Computed values

crystal & space group & system & method & volume per atom [Å³/atom] & observed \\
\hline
RhNiAl$_{2}$ & Fm$\bar{3}$m & - & SCAN+rVV10 & 12.3 & - \\
Hg$_{3}$Ni$_{4}$Si & P4/mmm & at 9 GPa & PET-OMat-S (machine-learned potential) & 13.7 & - \\
VWZn & P3m1 & - & SevenNet-0 (machine-learned potential) & 14.7 & - \\
Ag$_{3}$P$_{11}$ & Cm & -1.5% biaxial strain in the (001) plane & PET-OMat-S (machine-learned potential) & 20.5 & unstrained Ag3P11 (Cm): volume = 20.31 Å³/atom (diffraction) \\
CdMg$_{5}$SSe$_{5}$ & P3m1 & - & GGA-PBEsol & 25.9 & - \\
Hf$_{2}$C & P$\bar{3}$m1 & - & HSE06 hybrid DFT & 16.6 & - \\
PtSiS & Pca2$_{1}$ & - & MS-B86bl & 16.2 & - \\
Pb$_{7}$SnSe$_{8}$ & Fm$\bar{3}$m & - & r2SCAN-L & 29.5 & - \\